First-principles data

With GGA-PBEsol, we obtain for tetragonal MgCaSi (space group P4/nmm) an elastic constant C33 of 92.86 GPa, an elastic constant C44 of 37.32 GPa, a Poisson's ratio (Hill average) of 0.210, a longitudinal speed of sound in a polycrystal of 6.691 km/s, a transverse speed of sound in a polycrystal of 4.054 km/s and an elastic Debye temperature of 470.2 K.

Calculations on Ta6WC7 (space group C2/m) with SCAN yield a computed band gap of 0.00 eV.

In the lab, TiMgO3 (R-3) shows a volume of 10.26 Å³/atom (diffraction). With GGA-PBEsol, we obtain for geikielite (TiMgO3) a volume of 10.2 Å³ per atom.

With HSE03, we obtain for a two-dimensional structure of CaH4MgO4 (keeping the CaH4CdO4 lattice) an ionization potential of 5.85 eV.

With GGA-PBEsol, we obtain for trigonal Cr3Mo4TiN8 (space group P3m1) (under 8 GPa pressure) a density of states within about 0.4 eV of the Fermi level of 0.520 states/eV per atom.

With GGA-PBEsol, we obtain for monoclinic ZrGe3Si2N8 (space group C2) a volume of 11.2 Å³ per atom.

Calculations on trigonal Mo5TaN6 (space group P3m1) with MACE-MPA-0 (machine-learned potential) yield a lowest optical phonon at the zone centre (negative if imaginary) of 25.39 cm⁻¹.

Calculations on TaMo3N4 (space group P2/m) (+1.5% uniaxial strain along [001]) with r²SCAN yield a density of states within about 0.2 eV of the Fermi level of 0.479 states/eV per atom, an energy relative to the unstrained cell of 4.861 meV/atom and a uniaxial stress, positive in tension of 10.13 GPa.